DFT results

Calculations on RhVHf2 in P4/mmm with PBE yield an electronic density of states near the Fermi level (within about 0.2 eV) of 1.038 states/eV per atom and an average band velocity magnitude at EF of 3.232 10⁵ m/s. Calculations on AlZr2C MAX phase in P63/mmc (uniaxially strained by +0.5% along [0001]) with PBEsol yield an electronic density of states near the Fermi level (within about 0.2 eV) of 0.338 states/eV per atom, a ΔE vs. the undeformed cell of 0.252 meV/atom and a uniaxial stress (+ tensile, − compressive) of 1.044 GPa. With PBE, we obtain for FeZn2Si in Fm-3m (remark: not the ground state) an electronic density of states near the Fermi level (within about 0.2 eV) of 0.820 states/eV per atom, an average band velocity magnitude at EF of 3.695 10⁵ m/s, a spin polarization around the Fermi energy of -43.41 %, a maximum local spin moment of 2.015 μ_B, an isotropically averaged Drude plasma energy of 5.511 eV and a ρ0λ averaged over transport directions of 9.668 10⁻¹⁶ Ω m². Calculations on BaNi2PAs in I4mm (+1% biaxial strain in the (001) plane) with PBE (remark: doubtful: the k-mesh, or the interpolation on it, may be too coarse) yield an electronic density of states near the Fermi level (within about 0.2 eV) of 0.737 states/eV per atom. Calculations on Al2CuCo in P4/mmm with LDA yield an electronic density of states near the Fermi level (within about 0.2 eV) of 0.525 states/eV per atom and an average band velocity magnitude at EF of 4.637 10⁵ m/s. Calculations on WZrK2O6 in P4/mmm (biaxially strained by -0.8% in the (100) plane) with PBEsol yield an electronic density of states near the Fermi level (within about 0.2 eV) of 0.098 states/eV per atom, a ΔE vs. the undeformed cell of 2.465 meV/atom and a mean in-plane stress σ∥ (positive = tensile) of -3.359 GPa. With LDA (VWN), we obtain for Ni2Ge in P63/mmc (at a pressure of 3 GPa) an electronic density of states near the Fermi level (within about 0.2 eV) of 0.602 states/eV per atom. Calculations on SrTiNi2Bi2 in R3m with PBE (remark: doubtful) yield an electronic density of states near the Fermi level (within about 0.2 eV) of 0.256 states/eV per atom. Calculations on Ni3IrSiGe3 in Pm with PBEsol yield an electronic density of states near the Fermi level (within about 0.2 eV) of 0.298 states/eV per atom. Calculations on Cu5Pt in C2/m with LDA yield an electronic density of states near the Fermi level (within about 0.2 eV) of 0.318 states/eV per atom. With revPBE, we obtain for RuZrP in P-62m (keeping the TiRuP lattice) an electronic density of states near the Fermi level (within about 0.2 eV) of 0.606 states/eV per atom. Calculations on B1 FeO (sheared by +3.38% between the [110] and [001] axes) with PBE yield an electronic density of states near the Fermi level (within about 0.2 eV) of 0.663 states/eV per atom, an average band velocity magnitude at EF of 3.018 10⁵ m/s, a spin polarization around the Fermi energy of -99.53 %, a maximum local spin moment of 3.462 μ_B, a ΔE vs. the undeformed cell of 1.114 meV/atom and a τ_shear of 1.100 GPa. Experimentally, FeO (Fm-3m) has an ordered moment of 4.03 μB (for Fe, for the composition Fe₀.₉₉O, at 8 K, by neutron diffraction, on a powder).